In2GeS [No. 122] by optB88-vdW (remark: without LO-TO splitting) → highest-frequency Γ mode without LO–TO splitting 227 cm^-1
NbPd3Zn2 [P4/mmm] by PBEsol (remark: without LO-TO splitting) → highest-frequency Γ mode without LO–TO splitting 219 cm^-1
Ti2BiLiO6 [No. 99] by r2SCAN+D3(BJ)-ATM (remark: without LO-TO splitting) → highest-frequency Γ mode without LO–TO splitting 812 cm^-1
TiRhAu [C2/c] by r²SCAN (remark: without LO-TO splitting) → highest-frequency Γ mode without LO–TO splitting 240 cm^-1
ordered Sn0.5Ge0.25Si0.25O2 [No. 12] by PBEsol (remark: without LO-TO splitting) → highest-frequency Γ mode without LO–TO splitting 800 cm^-1
BiNiLa [No. 216], +3.6% shear strain between [001] and [110] by PBEsol (remark: without LO-TO splitting) → highest-frequency Γ mode without LO–TO splitting 144 cm^-1
Ga3Y6Mg2Si [No. 107], -0.8% biaxial strain in the (001) plane by r²SCAN (remark: without LO-TO splitting) → highest-frequency Γ mode without LO–TO splitting 242 cm^-1
Al6PAs5 [C222], +1.5% biaxial strain in the (001) plane by PBEsol (remark: without LO-TO splitting) → highest-frequency Γ mode without LO–TO splitting 409 cm^-1
CoMn2CrTa2 [No. 12] by PET-OMat-S (machine-learned potential) (remark: without LO-TO splitting) → highest-frequency Γ mode without LO–TO splitting 334 cm^-1
CaRuZn2 [P4/mmm] by SOGGA11 (remark: without LO-TO splitting) → highest-frequency Γ mode without LO–TO splitting 238 cm^-1
PtRbO6Cl [No. 149], +0.5% uniaxial strain along [0001] by r²SCAN (remark: without LO-TO splitting) → highest-frequency Γ mode without LO–TO splitting 749 cm^-1
Cs3TeH [No. 221] by PBEsol (remark: without LO-TO splitting) → highest-frequency Γ mode without LO–TO splitting 603 cm^-1
cubic cadmium difluoride by rev-vdW-DF2 (remark: without LO-TO splitting) → highest-frequency Γ mode without LO–TO splitting 301 cm^-1 [lab value: highest zone-centre phonon = 315 cm⁻¹ (300 K, Raman scattering)]
Ag3Cu [Pmm2] by PET-OMAD-S (machine-learned potential) (remark: without LO-TO splitting) → highest-frequency Γ mode without LO–TO splitting 199 cm^-1
AsSe2S3F [P1] by rVV10 (remark: without LO-TO splitting) → highest-frequency Γ mode without LO–TO splitting 441 cm^-1
InCsO2 [No. 166] by PBEsol+D3 (remark: without LO-TO splitting) → highest-frequency Γ mode without LO–TO splitting 464 cm^-1
ordered Ga0.4Al0.6P [No. 8], on the lattice of Ga2Al3As5 by PBEsol (remark: without LO-TO splitting) → highest-frequency Γ mode without LO–TO splitting 384 cm^-1
CoLuPO [No. 129], +1.5% biaxial strain in the (001) plane by PBEsol (remark: without LO-TO splitting) → highest-frequency Γ mode without LO–TO splitting 547 cm^-1
CuAuTa [No. 187] by HSE06 (remark: without LO-TO splitting) → highest-frequency Γ mode without LO–TO splitting 217 cm^-1
GaRh2CaSi [No. 107], at 5 GPa by PET-OMat-S (machine-learned potential) (remark: without LO-TO splitting) → highest-frequency Γ mode without LO–TO splitting 379 cm^-1
Cu2ScCaSi2 [No. 164] by HSE06 (remark: without LO-TO splitting) → highest-frequency Γ mode without LO–TO splitting 329 cm^-1
Al3Rh2Ir [No. 123] by HSE06 (remark: without LO-TO splitting) → highest-frequency Γ mode without LO–TO splitting 435 cm^-1
GaPd2Pt [No. 123] by PBEsol (remark: without LO-TO splitting) → highest-frequency Γ mode without LO–TO splitting 226 cm^-1
Be2Si2PSb3 [C2] by MACE-MPA-0 (machine-learned potential) (remark: without LO-TO splitting) → highest-frequency Γ mode without LO–TO splitting 519 cm^-1
SnPb4Se2Te3 [No. 160], -4.5% biaxial strain in the (0001) plane by MACE-MPA-0 (machine-learned potential) (remark: without LO-TO splitting) → highest-frequency Γ mode without LO–TO splitting 156 cm^-1
W3Nb2Ta [No. 123] by PET-OMat-S (machine-learned potential) (remark: without LO-TO splitting) → highest-frequency Γ mode without LO–TO splitting 234 cm^-1
In3AlAs2P2 [P3m1] by PBEsol (remark: without LO-TO splitting) → highest-frequency Γ mode without LO–TO splitting 356 cm^-1
Sn2TiS3Se3 [P3m1] by rVV10 (remark: without LO-TO splitting) → highest-frequency Γ mode without LO–TO splitting 317 cm^-1
Al2Bi2BaO7 [No. 155], +1.5% biaxial strain in the (0001) plane by MACE-MPA-0 (machine-learned potential) (remark: without LO-TO splitting) → highest-frequency Γ mode without LO–TO splitting 881 cm^-1
cubic perovskite MoBaO3, -3% uniaxial strain along [111], other dimensions held by PET-OMAD-S (machine-learned potential) (remark: without LO-TO splitting) → highest-frequency Γ mode without LO–TO splitting 593 cm^-1
Ir7Mo [No. 225] by PBEsol (remark: without LO-TO splitting) → highest-frequency Γ mode without LO–TO splitting 195 cm^-1
Ga6N2P2SbAs [No. 1], on the lattice of Al6N2P2SbAs by PBEsol (remark: without LO-TO splitting) → highest-frequency Γ mode without LO–TO splitting 596 cm^-1